Computed values

| Crystal | Symmetry | System | Method | Remark | Result | experiment |
|---|---|---|---|---|---|---|
| Rh3Ir | Pm-3m | +1.5% uniaxial strain along [001] | HSE06 | - | computed energy band gap 0.00 eV | - |
| cadmium mercury zinc selenide Cd2Hg2ZnSe5 | Cm | +1.5% equibiaxial strain in (001), other strain components zero | PBEsol | - | lowest zone-center optical phonon frequency (negative if imaginary) 25.01 cm-1 | - |
| HfZrMn2Fe2P4 | C222 | - | HSE06 | - | computed energy band gap 0.00 eV | - |
| barium strontium calcium oxide BaSr3CaO5 | Cm | - | PBEsol | - | Θ_D (elastic) 414.3 K | - |
| gallium sulfide GaS | R-3m | - | PET-OMat-S+D3(BJ) (machine-learned potential) | - | cell volume per atom 21.5 Å^3/atom | GaS (P63/mmc): volume 21.57 Å³/atom (diffraction) |
| AlGeSb | P-3m1 | at the lattice parameters of GaGeSb | r2SCAN | - | mean nearest-neighbor separation 2.574 Å; average distance from the Al site to its 4 nearest neighbors 2.609 Å | - |
| intermetallic Ni3Co | Pm-3m | at the lattice parameters of Ni3Sn | PBEsol+DMFT | - | largest persistent d-electron local moment in the paramagnet 1.733 μ_B; max. instantaneous d moment 1.925 μ_B | - |
| MgBe2Zn2Se5 | R3m | - | DD-r2SCANH | - | computed energy band gap 3.69 eV | - |
| zinc cadmium mercury sulfide ZnCdHg2S4 | I-4 | - | PET-MAD-S 1.6 (machine-learned potential) | - | G_VRH 17.21 GPa; polycrystalline Young's modulus (Hill) 47.15 GPa; highest phonon frequency at q = 0 for the cell used in the calculation 298.5 cm-1; CdHgS2–ZnHgS2 mixing energy (I-42d endmembers as reference) 0.530 meV per atom; polycrystalline Poisson's ratio ν (Hill average) 0.370; aggregate compressional wave velocity V_P 3.704 km/s | - |
| K2HOCl | P21/m | uniaxial strain ε = -1% along [001] | HSE06 | - | computed minimum direct band gap 5.533 eV | - |
| intermetallic Au3InSnBi | R3 | shear strain of +5.4% between the [11-20] and [1-100] directions | HSE06 | - | electronic density of states near the Fermi level (within about 0.2 eV) 0.333 states/eV per atom; E_strain 1.135 meV per atom; shear stress τ 0.281 GPa | - |
| Ga2CaSe2Te2 | Cccm | - | PBEsol | - | computed minimum direct band gap 1.048 eV | - |
| SiCN2 | Pmn21 | (001) biaxial strain, ε = +3% | DD-r2SCANH | - | computed energy band gap 3.48 eV | - |
| Al3AsSb2 | Imm2 | under an applied pressure of 3 GPa | r2SCAN | - | maximum distance from As to its first-shell neighbors 2.475 Å; relative change in volume ΔV/V_0 -4.337 % | - |
| ZnY2GeN4 | I-4 | - | r2SCAN+D3(BJ)-ATM | - | cell volume per atom 14.4 Å^3/atom | - |
| intermetallic Pt2Cu5Ni | I4/mmm | (100) biaxial strain, ε = +2% | HSEsol | doubtful: the average over energy may be far from the value at the Fermi level itself, and can even change the other way | electronic density of states near the Fermi level (within about 0.2 eV) 0.350 states/eV per atom | - |
| NbIrAgAl | F-43m | - | PET-OMat-S (machine-learned potential) | - | cell volume per atom 16.2 Å^3/atom | - |
| calcium cadmium copper oxide CaCdCu4O6 | Pmm2 | - | r2SCAN | - | bulk modulus B_0 80 GPa | - |
| Cu4BP | P4/mmm | at the lattice parameters of Ni4BP | r2SCAN | - | electronic density of states near the Fermi level (within about 0.2 eV) 0.358 states/eV per atom; ħω_p (directional average) 8.491 eV; intraband plasma frequency ω_p (E ∥ ab) 8.592 eV; c-axis Drude plasma frequency 8.286 eV; mean ρ_0 × λ over crystal directions 6.162 10⁻¹⁶ Ω m²; resistivity–mean free path product in the basal plane 5.977 10⁻¹⁶ Ω m² | - |
| Cd3MgSeSTe2 | Pm | - | PET-MAD-S 1.6 (machine-learned potential) | - | bulk modulus B_0 44 GPa | - |
| BiRbSTe | R3m | - | DD-RSH-CAM | - | computed energy band gap 2.01 eV | - |
| Al2GaAs2Sb | I-4m2 | uniaxial strain ε = +2.25% along [100] | HSE06 | - | computed minimum direct band gap 1.577 eV | - |
| magnesium tin antimonide Mg4SnSb | P4/mmm | - | HISS+SOC | - | computed energy band gap 0.00 eV | - |
| AlBAs2 | R3m | under an applied pressure of 5 GPa | CHGNet 0.3.0 (machine-learned potential) | without LO-TO splitting | ω_max(Γ) 540 cm-1 | - |